In experiments on LuIr (Pm-3m), the volume is 18.50 Å³/atom (diffraction). B2 LuIr [Pm-3m] was studied in PET-OMATPES (a learned potential that was trained on r2SCAN), at its own relaxed structure and not DFT's, where its atomic volume equals 18.4 Å³/atom.